Simulation summary

Within LDA, C1 Si3 (P-4m2) (+1.2% (001) biaxial strain) is found to have an electronic DOS in a window of about ±0.2 eV centered on the Fermi energy of 0.123 states/eV per atom and an average in-plane normal stress (+ tensile, − compressive) of 2.493 GPa. In (Im-3m) (+2% strain along the [111] axis, no transverse cell relaxation) was studied in BLYP, where its electronic DOS in a window of about ±0.2 eV centered on the Fermi energy equals 0.542 states/eV per atom, its average Fermi velocity equals 11.80 10⁵ m/s, its energy relative to the unstrained structure equals 0.205 meV atom⁻¹ and its tension-positive uniaxial stress equals 0.281 GPa. TlAl2CAs (P4mm) (+1% biaxial strain in the (001) plane) was studied in PBE (remark: doubtful), where its electronic DOS in a window of about ±0.2 eV centered on the Fermi energy equals 0.072 states/eV per atom. Within r²SCAN, IrCoCu2Al4 (Cmm2) (+2.25% uniaxial strain along [010]) (remark: doubtful) is found to have an electronic DOS in a window of about ±0.2 eV centered on the Fermi energy of 0.082 states/eV per atom. C15 ZrZn2 (Fd-3m) was studied in r²SCAN, where its electronic DOS in a window of about ±0.2 eV centered on the Fermi energy equals 1.242 states/eV per atom and its melting point equals 1375 K. In the lab, ZrZn2 (Fd-3m) shows a melting point of 1453 K (quoted from phase-diagram compilations). Within r²SCAN, CrCoNi2B4 (Pm) (+0.75% biaxial strain in the (001) plane) is found to have an electronic DOS in a window of about ±0.2 eV centered on the Fermi energy of 0.447 states/eV per atom. Within r²SCAN, Al1 Cu1 (Pmmn) (+3.6% (010) biaxial strain, out-of-plane dimension fixed) is found to have an electronic DOS in a window of about ±0.2 eV centered on the Fermi energy of 0.260 states/eV per atom, an average Fermi velocity of 8.676 10⁵ m/s, an energy relative to the unstrained structure of 27.06 meV atom⁻¹ and an average in-plane normal stress (+ tensile, − compressive) of 8.451 GPa. Within LDA, Co5Pt2Cu (P3m1) is found to have an electronic DOS in a window of about ±0.2 eV centered on the Fermi energy of 0.895 states/eV per atom, a DOS spin polarization near EF of -58.33 % and a maximum spin magnetic moment on a single atom of 1.812 μ_B. Within PBE, ScTaAl2 (Pmn21) (+1% biaxial strain in the (001) plane) is found to have an electronic DOS in a window of about ±0.2 eV centered on the Fermi energy of 0.621 states/eV per atom. Within r²SCAN, Ge1 Si4 Sn3 (P2) (uniaxial strain ∥ [010]: +3%) is found to have an electronic DOS in a window of about ±0.2 eV centered on the Fermi energy of 0.021 states/eV per atom, an energy relative to the unstrained structure of 6.203 meV atom⁻¹ and a tension-positive uniaxial stress of 2.696 GPa. Within r²SCAN, Ge1 Mo2 Sn1 Te6 (R3) is found to have an electronic DOS in a window of about ±0.2 eV centered on the Fermi energy of 0.395 states/eV per atom, a DOS spin polarization near EF of 64.05 % and a maximum spin magnetic moment on a single atom of 2.225 μ_B. Within PW91, Ti3 Zn1 (Pm-3m) is found to have an electronic DOS in a window of about ±0.2 eV centered on the Fermi energy of 1.140 states/eV per atom. Hf3 N5 Ti2 (R-3m) (-2.25% (0001) biaxial strain) was studied in r²SCAN, where its electronic DOS in a window of about ±0.2 eV centered on the Fermi energy equals 0.323 states/eV per atom. Co3 Fe5 Pt2 (P4/mmm) (-3% (001) biaxial strain) was studied in LDA, where its electronic DOS in a window of about ±0.2 eV centered on the Fermi energy equals 0.999 states/eV per atom, its DOS spin polarization near EF equals -38.80 % and its maximum spin magnetic moment on a single atom equals 2.663 μ_B. Within LAK, HfNb2MoN4 (Cm) is found to have an electronic DOS in a window of about ±0.2 eV centered on the Fermi energy of 0.253 states/eV per atom. Within PBEsol, Cd1 Se2 Sn1 (P4/mmm) (uniaxial strain ∥ [001]: -1.2%) is found to have an electronic DOS in a window of about ±0.2 eV centered on the Fermi energy of 0.199 states/eV per atom. Within MS2, Co2 Pt1 Si6 (P-3m1) is found to have an electronic DOS in a window of about ±0.2 eV centered on the Fermi energy of 0.249 states/eV per atom. In3 Na3 P2 (Pmmm) was studied in SCAN, where its electronic DOS in a window of about ±0.2 eV centered on the Fermi energy equals 0.442 states/eV per atom. 1T-PtSe2 (+2.4% (0001) biaxial strain, out-of-plane dimension fixed) was studied in PBE+D3(BJ), where its electronic DOS in a window of about ±0.2 eV centered on the Fermi energy equals 0.248 states/eV per atom, its energy relative to the unstrained structure equals 17.10 meV atom⁻¹ and its average in-plane normal stress (+ tensile, − compressive) equals 5.509 GPa. Within r²SCAN, C1 Ge2 Si1 (R3m) is found to have an electronic DOS in a window of about ±0.2 eV centered on the Fermi energy of 0.105 states/eV per atom. Within PBEsol, TiNb2CN2 (P3m1) (+2.4% uniaxial strain along [11-20], other dimensions held) is found to have an electronic DOS in a window of about ±0.2 eV centered on the Fermi energy of 0.460 states/eV per atom, an energy relative to the unstrained structure of 8.684 meV atom⁻¹ and a tension-positive uniaxial stress of 11.48 GPa. Ba1 Cl1 Hf1 Si1 (R3m) was studied in PBEsol, where its electronic DOS in a window of about ±0.2 eV centered on the Fermi energy equals 0.500 states/eV per atom and its average Fermi velocity equals 4.461 10⁵ m/s. Bi1 Nb1 Se4 (P-6m2) (-3.6% (0001) biaxial strain) was studied in PBE+D3(BJ), where its electronic DOS in a window of about ±0.2 eV centered on the Fermi energy equals 0.838 states/eV per atom, its energy relative to the unstrained structure equals 22.56 meV atom⁻¹ and its average in-plane normal stress (+ tensile, − compressive) equals -3.991 GPa. S2 Se1 Ti3 (Cm) (uniaxial strain ∥ [100]: -1.6%) was studied in PBEsol (remark: doubtful), where its electronic DOS in a window of about ±0.2 eV centered on the Fermi energy equals 0.192 states/eV per atom. Within SCAN, As1 Pd5 Tl1 (P4/mmm) (+2% strain along the [100] axis, no transverse cell relaxation) is found to have an electronic DOS in a window of about ±0.2 eV centered on the Fermi energy of 0.162 states/eV per atom. Within LDA, Al2 Fe1 (I4/mmm) (at the lattice parameters of RuAl2) (remark: doubtful) is found to have an electronic DOS in a window of about ±0.2 eV centered on the Fermi energy of 0.245 states/eV per atom. Within AM05, Ga4 Ir1 La2 Pd3 (P4mm) is found to have an electronic DOS in a window of about ±0.2 eV centered on the Fermi energy of 0.838 states/eV per atom. Ge1 Ni3 Pd3 Si2 (P-6) (+1.5% (0001) biaxial strain) was studied in PBE, where its electronic DOS in a window of about ±0.2 eV centered on the Fermi energy equals 0.264 states/eV per atom, its energy relative to the unstrained structure equals 1.950 meV atom⁻¹ and its average in-plane normal stress (+ tensile, − compressive) equals 1.968 GPa. Ir1 Rh2 Sn1 (I4/mmm) (uniaxial strain ∥ [001]: +2.4%) was studied in LDA, where its electronic DOS in a window of about ±0.2 eV centered on the Fermi energy equals 1.210 states/eV per atom and its average Fermi velocity equals 2.190 10⁵ m/s. Within rev-vdW-DF2, Ge2 Hf1 Ti1 (Amm2) (shear strain of +3% between the [001] and [100] directions) is found to have an electronic DOS in a window of about ±0.2 eV centered on the Fermi energy of 0.463 states/eV per atom, an average Fermi velocity of 4.128 10⁵ m/s, an energy relative to the unstrained structure of 0.682 meV atom⁻¹ and a shear stress component of 0.370 GPa. Within PBEsol, Ca1 P2 Pt2 (I4/mmm) is found to have an electronic DOS in a window of about ±0.2 eV centered on the Fermi energy of 0.360 states/eV per atom. C1 Si1 Sn2 (R3m) (6 GPa) was studied in LDA, where its electronic DOS in a window of about ±0.2 eV centered on the Fermi energy equals 0.353 states/eV per atom and its average Fermi velocity equals 8.289 10⁵ m/s.